Within non-SCC DFTB (tight binding), moissanite-6H (silicon carbide) (P63mc starting geometry) is found to have a total-energy difference E − E_R3m of -1.82 meV per atom.

In the lab, AgZn (Pm-3m) shows a volume of 15.72 Å³/atom (diffraction). β′-AgZn was studied in SevenNet-l3i5 (machine-learned potential), where its atomic volume equals 16 Å³/atom.

Measurements on unstrained LiBO2 (P21/c) find an optical gap of 7.56 eV (vacuum-UV transmission cutoff). lithium metaborate (LiBO₂) [P2₁/c] (under biaxial strain of -1.5% in the (001) plane) was studied in HSE06@PBE, where its calculated electronic band gap equals 7.3 eV.

Within PBEsol, hafnium zirconium titanium nitride (HfZrTiN₃) [I4mm] (under biaxial strain of +0.75% in the (100) plane) is found to have a DOS within ~0.2 eV of E_F of 0.351 states/eV per atom, a strain energy E_s of 1.902 meV per atom and a mean in-plane stress (negative in compression) of 3.830 GPa.

Within optB88-vdW, a sheet of Bi₂GeSe₂Te₂ (in-plane uniaxial ε = +2%, ⊥ shortest lattice translation, other dimensions kept constant) is found to have a calculated electronic band gap of 0.0 eV.

Within PBEsol, a sheet of Cd₂ClP (remark: doubtful) is found to have a work function Φ of 4.7 eV.

CdHgSeTe [R3m] was studied in Stillinger-Weber (force field), where its total-energy difference E − E_I4̄m2 equals 18.65 meV per atom.

BrClCs₂ [P4/mmm] was studied in r2SCAN (remark: without LO-TO splitting), where its highest phonon wavenumber at q = 0 (without LO–TO splitting) equals 126 1/cm.

Within PBEsol, zirconium cadmium phosphide (Zr₂CdP₂) [P4mm] (external pressure of 10 GPa) is found to have an atomic volume of 21 Å³/atom.

In2Al3As5 [R3m] (+1% biaxial strain in the (0001) plane) was studied in GFN1-xTB (tight binding), where its atomic volume equals 24 Å³/atom.

Within PBE, HfNbTi2Si4 [Pmmm] (at 4 GPa) is found to have an atomic volume of 15 Å³/atom.

barium ruthenium phosphide (BaRu₂P₂) [I4/mmm] (constrained to the BaFe₂P₂ lattice) was studied in PBEsol, where its average nearest-neighbor distance equals 2.451 Å and its mean Ru-site bond distance (CN = 4) equals 2.263 Å.

Within PBEsol, a sheet of hafnium diselenide (HfSe₂) is found to have a VBM depth below vacuum of 5.5 eV.

B₂NP [P3m1] (under uniaxial strain of +3% in the [0001] direction, other dimensions fixed) was studied in HSEsol, where its calculated minimum direct band gap equals 1.520 eV.

Within rev-vdW-DF2, GeSnS2 [P4mm] is found to have an atomic volume of 23 Å³/atom.

Within PBE, CuIInP [I2₁2₁2₁] ([010]–[001] shear strain: +3%) is found to have a strain energy E_s of 1.122 meV per atom and a shear stress of 0.426 GPa.

hafnium titanium nitride (Hf₂TiN₃) [P2/m] was studied in PW91, where its heat of formation equals -2.0 eV atom⁻¹.

BrKLaN [R3m] (under biaxial strain of +1.6% in the (112̄0) plane) was studied in AM05, where its strain energy E_s equals 2.988 meV per atom and its mean in-plane stress (negative in compression) equals 1.156 GPa.

barium strontium hafnium oxide (BaSrHf₂O₆) [Cmmm] was studied in PBE+U, where its electron effective mass equals 0.48 m_0.

Within Tersoff (force field), Ge₉Si [R3m] ((0001) in-plane biaxial strain of -1.5%, no out-of-plane cell relaxation) is found to have a strain energy E_s of 6.528 meV per atom and a mean in-plane stress (negative in compression) of -3.222 GPa.

Within PBE, GaInNSb [R3m] is found to have an atomic volume of 22 Å³/atom.

indium aluminum nitride (InAlN₂) [P3m1] (under biaxial strain of -1% in the (112̄0) plane) was studied in PET-OMat-S (machine-learned potential), where its atomic volume equals 13 Å³/atom.

cadmium mercury telluride (CdHg₂Te₃) [C2] was studied in revPBE, where its calculated electronic band gap equals 0.8 eV.

chromium hafnium zirconium nitride (Cr₂HfZrN₄) [P2/m] was studied in PET-OMat-S (machine-learned potential), where its heat of formation equals -1.1 eV atom⁻¹.